Simulation summary

Calculations on Sc2Ge2S5 (P-3m1, trigonal) with r2SCAN+rVV10 yield a mean atomic volume of 20.7 Å³ per atom.
With LDA, we obtain for TaCr5N6 (Cm, monoclinic) (non-spin-polarized) (remark: doubtful: it includes the strain energy of another functional's geometry) an energy referenced to the state obtained from a ferromagnetic (FM) initial guess of -3.39 meV per Cr atom.
Calculations on ScYAlN3 (P3m1, trigonal) (in the ScInAlN3 lattice) with GW (G0W0 from PBE) yield a theoretical minimum direct band gap of 2.139 eV.
Calculations on Pb2SnNb3O9 (P-3m1) with r²SCAN yield a mean atomic volume of 13.3 Å³ per atom.
With GGA-PBE, we obtain for SrTi2HfO6 (P4/mmm, tetragonal) a density of states N(E) averaged over approximately EF ± 0.2 eV of 0.479 states/eV per atom.
Calculations on Au5In (Pmm2, orthorhombic) with GGA-PBE yield a density of states N(E) averaged over approximately EF ± 0.4 eV of 0.305 states/eV per atom.
Calculations on TaNb3AsP3 (Cm, monoclinic) ((001) plane strained biaxially by +3%) with CHGNet 0.3.0 (machine-learned potential) yield a mean atomic volume of 16.8 Å³ per atom.
Calculations on Sn3SeTe2 (C2/m, monoclinic) (under uniaxial strain of -1.6% in the [010] direction) with PET-MAD-S 1.6 (machine-learned potential) yield a mean atomic volume of 30.7 Å³ per atom.
Calculations on Cd2Zn6SeS5Te2 (Cmm2) (+2% biaxial strain in the (001) plane, other dimensions held) with GGA-PBE yield a theoretical energy gap of 0.78 eV.
With SCAN, we obtain for MgAl (P-6m2) a mean atomic volume of 19.2 Å³ per atom.
With GGA-PBE, we obtain for CO2 (R32) a theoretical energy gap of 5.82 eV.
Calculations on LaYNb2O8 (P2, monoclinic) ((100) plane strained biaxially by +0.75%) with r²SCAN (remark: doubtful: the result may have an error that comes from the set-up or the analysis) yield a longest center-to-vertex distance in the Nb coordination polyhedron of 2.286 Å.
Calculations on SnSi4C5 (P3m1) (at 1.5 GPa) with GFN1-xTB (tight binding) yield a mean atomic volume of 11.6 Å³ per atom.
Calculations on RbCuTiN2 (P-4m2, tetragonal) with GW (G0W0 from PBE) yield a theoretical energy gap of 0.94 eV.
With LDA, we obtain for fct FePt ((001) plane strained biaxially by -0.5%) a mean atomic volume of 13.0 Å³ per atom. In the lab, unstrained FePt (P4/mmm) shows a volume of 13.80 Å³/atom (diffraction).
With MS2, we obtain for ZnMn2O4 (Imma) a theoretical energy gap of 0.24 eV. When ZnMn2O4 (spinel, I41/amd) is measured, the band gap is 1.7 eV (p-type).